DFT results

- hexagonal AuSnY (space group P6₃mc, no. 186): PBEsol bulk resistivity at room temperature 43.3 micro-ohm cm
- CPbTi₂ MAX phase: r2SCAN bulk resistivity at room temperature 19.6 micro-ohm cm
- trigonal HNTi₂ (space group P3m1, no. 156): r2SCAN bulk resistivity at room temperature 15.2 micro-ohm cm
- orthorhombic La₄PtZn (space group Pmn2₁, no. 31): r2SCAN bulk resistivity at room temperature 215.3 micro-ohm cm
- hexagonal BBeZr (space group P6₃/mmc, no. 194): PBEsol bulk resistivity at room temperature 14.4 micro-ohm cm
- Ni3SnSbS2 (space group R-3m): PBEsol bulk resistivity at room temperature 18.4 micro-ohm cm
- rhombohedral C₂HfSc (space group R-3m, no. 166): r2SCAN bulk resistivity at room temperature 9.1 micro-ohm cm
- trigonal I₂Lu₂Sn (space group P-3m1, no. 164): PBEsol bulk resistivity at room temperature 88.1 micro-ohm cm
- tetragonal AsHfSi (space group P4/nmm, no. 129): PBEsol bulk resistivity at room temperature 16.6 micro-ohm cm
- ZrGaAl2 (space group I4/mmm): PBEsol bulk resistivity at room temperature 10.8 micro-ohm cm
- orthorhombic Cu₃Ga₂La (space group Cmmm, no. 65): r2SCAN bulk resistivity at room temperature 16.8 micro-ohm cm
- tetragonal PPd₅Tl (space group P4/mmm, no. 123): PBEsol bulk resistivity at room temperature 12.3 micro-ohm cm
- trigonal Li₂PdPt (space group P-3m1, no. 164): r2SCAN bulk resistivity at room temperature 4.2 micro-ohm cm
- orthorhombic In₂Y (space group Cmmm, no. 65): PBEsol bulk resistivity at room temperature 23.9 micro-ohm cm
- hexagonal InPd₂Sb (space group P-6m2, no. 187): PBEsol bulk resistivity at room temperature 14.1 micro-ohm cm
- tetragonal BNNiSr (space group P4/nmm, no. 129): PBEsol bulk resistivity at room temperature 109.4 micro-ohm cm
- Sc2CI (space group P63/mmc): r2SCAN bulk resistivity at room temperature 66.6 micro-ohm cm
- tetragonal GeSeTh (space group I4/mmm, no. 139): PBEsol bulk resistivity at room temperature 27.9 micro-ohm cm
- antifluorite dirhodium phosphide: r2SCAN bulk resistivity at room temperature 3.9 micro-ohm cm
- trigonal Au₂BaKSb₂ (space group P-3m1, no. 164): r2SCAN bulk resistivity at room temperature 22.0 micro-ohm cm
- tetragonal IrRh₂Ta (space group P4/mmm, no. 123): PBEsol bulk resistivity at room temperature 8.1 micro-ohm cm
- CrB-type calcium monosilicide: r2SCAN bulk resistivity at room temperature 36.9 micro-ohm cm [experiment: resistivity 61.8 μΩ cm (CrB type, 300 K, four-point van der Pauw)]
- tetragonal LaPRu₂Si (space group I4mm, no. 107): r2SCAN bulk resistivity at room temperature 26.3 micro-ohm cm
- hexagonal LaPd₅ (space group P6/mmm, no. 191): PBEsol bulk resistivity at room temperature 38.9 micro-ohm cm
- tetragonal zirconium silicon selenide (ZrSiSe) (space group P4/nmm, no. 129): r2SCAN bulk resistivity at room temperature 21.2 micro-ohm cm
- hexagonal Al₃LaNi₂ (space group P6/mmm, no. 191): r2SCAN bulk resistivity at room temperature 25.8 micro-ohm cm
- orthorhombic Ni₂PtZr (space group Cmcm, no. 63): r2SCAN bulk resistivity at room temperature 22.5 micro-ohm cm
- LaAu (space group Cmcm): r2SCAN bulk resistivity at room temperature 24.1 micro-ohm cm
- hexagonal InPt₂Y (space group P6₃/mmc, no. 194): PBEsol bulk resistivity at room temperature 21.8 micro-ohm cm
- ZrTaTcOs (space group F-43m): r2SCAN bulk resistivity at room temperature 6.5 micro-ohm cm
- tetragonal MgN₃OTi₃ (space group P4/mmm, no. 123): PBEsol bulk resistivity at room temperature 22.7 micro-ohm cm
- hexagonal HPd₃Y (space group P6₃/mmc, no. 194): r2SCAN bulk resistivity at room temperature 9.2 micro-ohm cm